Crystal & Symmetry & System & experimental value & Functional & Remark & Computed minimum direct band gap [eV] \\
\hline
ordered BaZr0.5Ti0.5O3 & No. 38 & +1.12% shear strain between [010] and [100] & - & DFT-LDA & - & 2.939 \\
ordered Hg0.125Zn0.875Se0.125Te0.875 & No. 6 & -2% uniaxial strain along [001] & - & HSE06@PBE & - & 1.388 \\
ordered ZrS1.5Se0.5 & No. 156 & - & - & rev-vdW-DF2 & - & 0.983 \\
Sc2Ge2Te5 & No. 164 & - & - & PW91+SOC & - & 0.489 \\
InGaAlP3 & P3m1 & - & - & DFT-LDA & - & 0.970 \\
Cs4GaVP4 & No. 23 & - & - & r2SCAN meta-GGA & - & 0.514 \\
Te2SnO6 & No. 14 & - & - & DFT (PBEsol) & - & 3.874 \\
Rb2S3 (dirubidium trisulfide) & No. 36 & - & - & DFT (PBEsol) & - & 1.317 \\
Ga2AlAs3 & No. 44 & - & - & HSE06@PBE & - & 1.386 \\
ordered W0.5Mo0.5S1.5Se0.5 & No. 156 & +1% biaxial strain in the (0001) plane & - & PBE+D3(BJ) & - & 0.864 \\
GeSi2N4 & No. 6 & +1% biaxial strain in the (001) plane & - & vdW-DF-cx & - & 3.372 \\
AlInSiGeO7 & P1 & on the lattice of ScInSiGeO7 & - & B3LYP & - & 4.196 \\
InAlSb2 & R3m & -0.75% biaxial strain in the (0001) plane & - & HSE06@PBE & - & 1.094 \\
ordered W0.25Mo0.75S0.5Se1.5 & No. 156 & - & - & GFN1-xTB (tight binding) & doubtful: it relaxed to a cell whose proportions differ from the given one's by over 8% & 0.601 \\
ordered AlSe0.5S0.5 & No. 8 & - & - & HSE06@PBE & - & 2.368 \\
Bi4Ti3O12 (BIT) & No. 12 & at 4 GPa & - & HSEsol & - & 3.923 \\
La4O3S3 & P2/m & at 4.5 GPa & - & PBEsol+D3(BJ) & - & 1.105 \\
tetragonal tungstia & No. 129 & +0.75% uniaxial strain along [001] & unstrained WO3 (P21/c): smallest direct gap = 3.5 eV (direct optical gap, photoelectrochemical) & GW (G0W0@PBE) & - & 1.147 \\
SnGe4Si7 & No. 8 & +2.25% uniaxial strain along [010], other dimensions held & - & mBJ & - & 0.950 \\
cubic strontium titanium trioxide & - & +0.75% biaxial strain in the (111) plane & unstrained SrTiO3 (cubic perovskite, Pm-3m): smallest direct gap = 3.75 eV (Γ-Γ) & PBE0 & - & 4.342 \\
SiO2 (silicon(IV) oxide) & No. 63 & +0.5% biaxial strain in the (100) plane & unstrained SiO2 (P42/mnm): optical gap = 8.75 eV (single crystal, 290 K, optical absorption threshold) & r2SCAN meta-GGA & - & 6.156 \\
rocksalt lead monotelluride & - & -2.4% uniaxial strain along [001] & unstrained PbTe (rocksalt, Fm-3m): smallest direct gap = 0.32 eV (300 K) & GW (G0W0@PBE) & - & 0.962 \\
ordered Hg0.25Zn0.75S & No. 6 & +2% biaxial strain in the (010) plane & - & DFT (PBEsol) & - & 0.892 \\
Cs2TiF6 & P-3m1 & +1.5% biaxial strain in the (0001) plane, other dimensions held & - & LDA+SOC & - & 5.004 \\
alpha-sodium aluminum dioxide & - & - & - & GLLB-SC & - & 8.447 \\
WTeO6 & R-3 & +1% biaxial strain in the (0001) plane & - & GLLB-SC & - & 3.412 \\
KSe & P-62m & - & - & HSE06@PBE & - & 2.254 \\
Mg2ZnO3 & No. 164 & +1.6% uniaxial strain along [0001] & - & GW (G0W0@PBE) & - & 5.168 \\
W2MoTe2SSe3 & - & 2D sheet, +1.5% biaxial strain in its plane & - & HSE06@PBE & - & 1.725 \\
GeTiO4 & P-3m1 & at 2 GPa & - & DFT (PBEsol) & - & 2.876 \\
GaAl2N3 & No. 164 & +2.4% biaxial strain in the (10-10) plane & GaAl2N3 (alloy, P63mc): band gap = 4.87 eV (film, optical transmittance and reflectance) & GW (G0W0@PBEsol) & - & 5.007 \\
Ca2ZrSnO6 & No. 123 & - & - & HSEsol & - & 4.568 \\